Sr-Rh-Sn compound SrRh2Sn2 (I4/mmm, tetragonal), (100) surface plane, 8.8-Å-thick slab by PBEsol+SOC → density of electronic states g(E) within roughly 0.2 eV on either side of the Fermi level 0.532 states/eV per atom
scheelite-type rubidium perrhenate by SevenNet-0 (machine-learned potential) → average volume per atom 20 Å3/atom
V-Cr compound V3Cr (P4/mmm, tetragonal) by SG4 → theoretical Eg 0.0 eV
indium gallium aluminum antimonide (In3Ga3Al2Sb8) (Cm, monoclinic), Ge substituting for Ga (GeGa) (site 1 of 3), 1-in-9 replacement by r²SCAN (remark: doubtful) → substitution energy 1.0 eV
cesium cadmium indium phosphide (CsCdInP2) (C2/m, monoclinic), (100) surface plane, 6.8-Å-thick slab by PBEsol → theoretical minimum direct energy gap 1.001 eV
Ti-Ir-Rh-In compound Ti3IrRhIn3 (P3, trigonal), Pt substituting for Rh (PtRh), 1-in-6 replacement by TM → density of electronic states g(E) within roughly 0.4 eV on either side of the Fermi level 0.599 states/eV per atom
Ca-V-Ir compound Ca2VIr3 (P6_3/mmc, hexagonal), neutral missing vanadium atom (Va_V), relative to the pure elements, supercell of 36 atoms by AM05 (remark: doubtful: it includes the strain energy of another functional's geometry) → ΔEf 2.8 eV
Mg-Zr-Pt compound Mg3ZrPt2 (Pmc2_1, orthorhombic), neutral missing Mg atom (VMg) (next to 6 Mg, 4 Pt and 2 Zr), relative to the pure elements, supercell of 24 atoms by PBEsol → ΔEf 1.5 eV
Cd2In2O5 (R3m) by PBEsol → bulk modulus B0 132 GPa
ZrAuAgK2S4 (C222, orthorhombic) by r2SCAN50 (remark: doubtful: it includes the strain energy of another functional's geometry) → mixing energy relative to K2Ag2ZrS4 and K2Au2ZrS4 in the C222 structure 0.753 meV per atom
Zr6B2CS3 (P-1, triclinic) by PBEsol → density of electronic states g(E) within roughly 0.4 eV on either side of the Fermi level 0.335 states/eV per atom
discandium trisulfide (Sc2S3) (P-3m1, trigonal), 2D sheet, 1 monolayer by LDA → theoretical Eg 1.9 eV; vs experiment: Sc2S3 (Fddd): optical gap = 2.53 eV (at an unstated temperature, by diffuse reflectance, on a powder)
RbLi2SbBr6 (R-3), Cd substituting for Sb, 1 in 4 by AM05 → theoretical widest band gap in the vicinity of the Fermi level 3.044 eV, theoretical HOMO-LUMO energy gap ΔEHL 0.000 eV
Ba2UCuO6 (I4/m) by PBEsol → highest spin magnetic moment among all atomic sites 0.555 Bohr magnetons
Sn2Si6C5Ge3 (Pm, monoclinic), neutral Ge antisite on the Sn site (GeSn) (next to 2 C), periodic cell with 32 atoms by PBEsol → density of electronic states g(E) within roughly 0.4 eV on either side of the Fermi level 0.196 states/eV per atom
Ca-Cu-In compound CaCuIn (P-62m, hexagonal), (10-10) surface plane, 19.1-Å-thick slab by HSE06 (remark: doubtful: it includes the strain energy of another functional's geometry) → surface energy 0.9 J/m^2